Calculated properties

Task: estimate the PET-OMat-S (machine-learned potential) result for Ag₃Ni₃Sn₂ (No. 25).
Answer: formation energy 0.1 eV per atom

Task: estimate the DFT-PBE result for YMn12B6 (R-3m).
Answer: net spin moment 0.6 μ_B/atom

Task: estimate the DFT-PBEsol result for NbV₂MoS₆ (No. 146).
Answer: net spin moment 0.1 μ_B/atom

Task: estimate the SevenNet-l3i5 (machine-learned potential) result for LaAuO₂ (No. 166) (at 10 GPa).
Answer: mean atomic volume 18 Å3/atom

Task: estimate the optB88-vdW result for monoclinic strontium dicarbide (uniaxial ε_[001] = -3%, ε⊥ = 0).
Answer: stress along the uniaxial loading direction (positive for tension) -2.159 GPa

Task: estimate the MACE-MPA-0 (machine-learned potential) result for PtCuIn (No. 216).
Answer: lowest zone-centre optic mode frequency (negative when imaginary) 101.2 cm-1

Task: estimate the LAK result for PbSrSn₂O₆ (No. 187) (remark: doubtful).
Answer: mh* (harmonic average over directions) 1.315 m0

Q: What does DFT-PBEsol give for MgGeN₂ (magnesium germanium nitride) (No. 160) (remark: without LO-TO splitting)?
A: The ω_max(Γ) is 821 cm-1.

Q: What does DFT-PBEsol give for ZrSnSi₂O₈ (No. 71) ((001) plane strained biaxially by -4.5%)?
A: The CBM effective mass is 0.98 m0.

Q: What does HSE06@PBE give for Li2ClI (R-3m) (-3.6% biaxial strain in the (10-10) plane, other dimensions held)?
A: The calculated Eg (direct) is 4.152 eV.

Q: What does MS2 give for Heusler TaRu2Al (Fm-3m) (at 5 GPa)?
A: The density of electronic states g(E) within roughly 0.2 eV on either side of the Fermi level is 0.031 states/eV per atom.

Q: What does DFT (LDA) give for MgCuO2 (R-3m) (remark: doubtful: it includes the strain energy of another functional's geometry)?
A: The formation energy is -1.8 eV per atom.

Q: What does PET-OMAD-S (machine-learned potential) give for In2Ga5AlP8 (P3m1) (+2% uniaxial strain along [1-100])?
A: The energy relative to the unstrained structure is 2.717 meV/atom and the stress along the uniaxial loading direction (positive for tension) is 2.047 GPa.

Task: estimate the MACE-MPA-0 (machine-learned potential) result for CsO (F-43m) (at 1 GPa).
Answer: mean atomic volume 34 Å3/atom
Experiment gives CsO (Immm) at ambient pressure a volume of 26.11 Å³/atom (diffraction).

Task: estimate the DFT-r2SCAN result for Sn (Ia-3).
Answer: density 6.130 g cm⁻³, ⟨dNN⟩ 2.835 angstrom, lattice parameter a 8.013 angstrom and ⟨d⟩ from the Sn site to its 4 NNs 2.869 angstrom
Experiment gives Sn (white tin (β, body-centred tetragonal), I41/amd) a density of 7.3 g/cm³.

Q: What does DFT-PBE give for HfNi₂Si₂ (No. 139)?
A: The lattice parameter a is 3.752 angstrom, the lattice parameter c is 9.689 angstrom, the density is 8.570 g cm⁻³, the ⟨dNN⟩ is 2.391 angstrom, the minimum first-shell coordination distance d_min of Si is 2.266 angstrom and the maximum first-shell bond length around silicon is 2.305 angstrom.